HgCd4SSe4 [R3m, rhombohedral] | HSE12s (remark: without LO-TO splitting) | highest phonon wavenumber at q = 0 (without LO–TO splitting) 279 cm-1
Ca4TeSeF4 [Cmmm, orthorhombic] | HSE (remark: without LO-TO splitting) | highest phonon wavenumber at q = 0 (without LO–TO splitting) 370 cm-1
In2Ga3P2As3 [Imm2, orthorhombic], under biaxial strain of +2% in the (001) plane | PET-MAD-S 1.6 (machine-learned potential) (remark: without LO-TO splitting) | highest phonon wavenumber at q = 0 (without LO–TO splitting) 336 cm-1
CV2 [P-3m1, trigonal] | GGA-PBEsol (remark: without LO-TO splitting) | highest phonon wavenumber at q = 0 (without LO–TO splitting) 703 cm-1
ZrSnS2Te2 [P3m1, trigonal] | r2SCAN+D3(BJ) (remark: without LO-TO splitting) | highest phonon wavenumber at q = 0 (without LO–TO splitting) 303 cm-1
Ga5Sc3N8 [P3m1, trigonal], constrained to the Ga5Al3N8 lattice | GGA-PBEsol (remark: without LO-TO splitting) | highest phonon wavenumber at q = 0 (without LO–TO splitting) 819 cm-1
NbZr2 [P6/mmm, hexagonal] | GGA-PBEsol (remark: without LO-TO splitting) | highest phonon wavenumber at q = 0 (without LO–TO splitting) 174 cm-1
LiCl [P63/mmc, hexagonal] | GGA-PBEsol (remark: without LO-TO splitting) | highest phonon wavenumber at q = 0 (without LO–TO splitting) 316 cm-1; vs measured: LiCl (Fm-3m): highest zone-centre phonon 201 cm⁻¹ (film, far-infrared transmission)
PtTe [R-3m, rhombohedral] | rVV10 (remark: without LO-TO splitting) | highest phonon wavenumber at q = 0 (without LO–TO splitting) 161 cm-1; vs measured: PtTe (R-3m): highest zone-centre phonon 185.1 cm⁻¹ (film, Raman)
RuPtO4 [Cmmm], +1.2% biaxial strain in the (001) plane | HISS (remark: doubtful: the run may have ended in a false, metastable or unconverged electronic or spin state; without LO-TO splitting) | highest phonon wavenumber at q = 0 (without LO–TO splitting) 813 cm-1
AlLuO3 [P-6m2] | r2SCAN+D3(BJ) (remark: without LO-TO splitting) | highest phonon wavenumber at q = 0 (without LO–TO splitting) 780 cm-1
In2Ga2AlAs5 [I-4m2, tetragonal], (001) biaxial strain, ε∥ = +1.6%, ε⊥ = 0 | r²SCAN (remark: without LO-TO splitting) | highest phonon wavenumber at q = 0 (without LO–TO splitting) 353 cm-1
BaSrO4 [Cmmm, orthorhombic] | MACE-MPA-0 (machine-learned potential) (remark: without LO-TO splitting) | highest phonon wavenumber at q = 0 (without LO–TO splitting) 915 cm-1
NbMo5 [Cmmm, orthorhombic] | GGA-PBEsol (remark: without LO-TO splitting) | highest phonon wavenumber at q = 0 (without LO–TO splitting) 274 cm-1
LiNbO3-type ZnGeO3 | GGA-PBEsol (remark: without LO-TO splitting) | highest phonon wavenumber at q = 0 (without LO–TO splitting) 714 cm-1
MoAlB4 [P6/mmm, hexagonal] | MACE-MPA-0 (machine-learned potential) (remark: without LO-TO splitting) | highest phonon wavenumber at q = 0 (without LO–TO splitting) 843 cm-1
K4AuBr2Cl [P2/m, monoclinic] | r²SCAN (remark: without LO-TO splitting) | highest phonon wavenumber at q = 0 (without LO–TO splitting) 150 cm-1
CrB [Cmcm, orthorhombic], under +3.6% shear between [100] and [010] | r²SCAN (remark: without LO-TO splitting) | highest phonon wavenumber at q = 0 (without LO–TO splitting) 834 cm-1
GaAlBSb3 [Imm2, orthorhombic] | PET-MAD-S 1.6 (machine-learned potential) (remark: without LO-TO splitting) | highest phonon wavenumber at q = 0 (without LO–TO splitting) 508 cm-1
3R-MoSe2 [R3m], +1% uniaxial strain along [1-100] | HSE06+D3 (remark: without LO-TO splitting) | highest phonon wavenumber at q = 0 (without LO–TO splitting) 369 cm-1; vs measured: MoSe2 (2H, P63/mmc): highest zone-centre phonon 353 cm⁻¹ (few layers, film, 2 layers, 300 K, confocal Raman)
Al2SiTe [I-42d, tetragonal], under +1.5% shear between [001] and [100] | PET-OMat-S (machine-learned potential) (remark: without LO-TO splitting) | highest phonon wavenumber at q = 0 (without LO–TO splitting) 457 cm-1
Li2TlCl3 [Immm, orthorhombic] | HSE (remark: without LO-TO splitting) | highest phonon wavenumber at q = 0 (without LO–TO splitting) 339 cm-1
BaAg2TiF8 [P2/m], at 2 GPa | r²SCAN (remark: without LO-TO splitting) | highest phonon wavenumber at q = 0 (without LO–TO splitting) 596 cm-1
RhNiSi4 [R-3m, rhombohedral] | GGA-PBEsol (remark: without LO-TO splitting) | highest phonon wavenumber at q = 0 (without LO–TO splitting) 378 cm-1